Calculated properties

manganese platinum chromium oxide (Mn₁₆PtCr₇O₃₂) (P1̄) by HSE06 hybrid DFT (remark: the magnetic order is undecided) => max. atomic moment 4.11 μ_B, saturation magnetization 0.08 T, energy of the lowest non-ferromagnetic order relative to the ferromagnetic state -35.3 meV per magnetic atom
intermetallic TiPtZn₂ (F4̄3m), V_Zn⁰ center by r2SCAN meta-GGA => M_tot(with vacancy) − M_tot(pristine) 0.00 μ_B
copper nickel oxide (CuNiO₂) (C2/m), (100)-oriented surface by r2SCAN+U => energy of adsorption E_ad of H bound to an anion -0.15 eV
post-perovskite Al₂O₃, (011)-oriented surface by r2SCAN+rVV10 (remark: about 1.9 eV less on a face of like energy; a learned potential puts a cut that couldn't be used 0.32 J/m² lower; the crystal distorts in a learned potential) => electron affinity at the semilocal level 3.01 eV, ionization potential (semilocal DFT) 8.60 eV; vs experimental value: Al2O3 (phase not stated): electron affinity 1.92 eV
bismuth tantalum oxide (BiTaO₄) (Pnna), Cr_Bi center by the study of a defect (r2SCAN, against HSE06's band edges) => defect formation enthalpy at mid-gap E_F under the growth conditions most favourable to the defect 1.78 eV
thallium lanthanum silver telluride (Tl₂LaAg₂Te₄) (C2/m) by r2SCAN+rVV10 => E_f -0.67 eV atom⁻¹
intermetallic Li₂CuSn (F4̄3m) by r2SCAN meta-GGA => compression modulus 58 GPa
intermetallic ThWSn₂ (Pnma) by r2SCAN+rVV10 => E_f -0.01 eV atom⁻¹
tungsten aluminum silicide (W₂AlSi₃) (P4mm) by r2SCAN meta-GGA => E_surf for the lowest-energy termination of the most easily formed face 2.09 J/m^2, WF of the most easily formed facet in its most stable termination 4.45 eV
YZr4N5 (I4/m), (001) surface by r2SCAN meta-GGA => ΔE_O* (r2SCAN) -1.386 eV
gadolinium nickel gallium germanide (GdNiGa₃Ge) (I4/mmm), (101)-oriented surface by r2SCAN meta-GGA => E_surf 0.90 J/m^2
chromium rhodium carbide (Cr₂Rh₂C) (R3̄m) by r2SCAN meta-GGA => calculated E_gap 0.00 eV
monoclinic Y₂O₃ (C2/m) by r2SCAN+rVV10 => cell volume per atom 13.6 Å^3/atom; vs experimental value: Y2O3 (Ia-3): volume 14.89 Å³/atom (diffraction)
strontium copper oxide (Sr₂CuO₄) (I4/mmm) by r2SCAN+rVV10 (remark: with most of the surface rearranged) => elongation of the Wulff polyhedron 1, flatness of the minimum-surface-energy crystal shape 1.35, fraction of the Wulff shape covered by the predominant {hkl} family 50 %, average surface energy γ_avg of the Wulff particle 1.03 J/m^2, E_f of a 5 nm nanoparticle -1.984 eV atom⁻¹, Wadell sphericity of the Wulff polyhedron 0.91
monoclinic CaGa₂O₄, Cr_Ga center by the study of a defect (r2SCAN, against HSE06's band edges) => defect formation enthalpy at mid-gap E_F under the growth conditions most favourable to the defect 0.66 eV
cesium zinc tin telluride (Cs₂ZnSnTe₄) (I4̄2m) by r2SCAN+rVV10 => compression modulus 20 GPa